- Al2CuNiPt2Ti2 (space group No. 115), uniaxially strained by -1% along [001]: HSEsol computed band-gap energy 0.00 eV
- Ta3GeAs5 (space group C2): r²SCAN computed band-gap energy 0.00 eV
- cubic Al3Ti, (001) in-plane biaxial strain of +1%, no out-of-plane cell relaxation: LAK computed band-gap energy 0.00 eV; vs observed: unstrained Al3Ti (phase not stated): band gap = 0 eV (metallic, no gap)
- Cu5In (space group C2/m), +3% biaxial strain in the (001) plane, other dimensions held: HSE06 computed band-gap energy 0.00 eV
- AgGeTi6 (space group No. 187), in the unit cell of Ti6AgSn: r2SCAN+SOC computed band-gap energy 0.00 eV
- BaBrI (space group No. 129): LDA computed band-gap energy 3.34 eV; vs observed: BaBrI (Pnma): band gap = 5.58 eV (measured exciton peak)
- InO2Sn (space group No. 166): rSCAN computed band-gap energy 0.00 eV
- NdScSi (space group I4/mmm): HSE06 computed band-gap energy 0.00 eV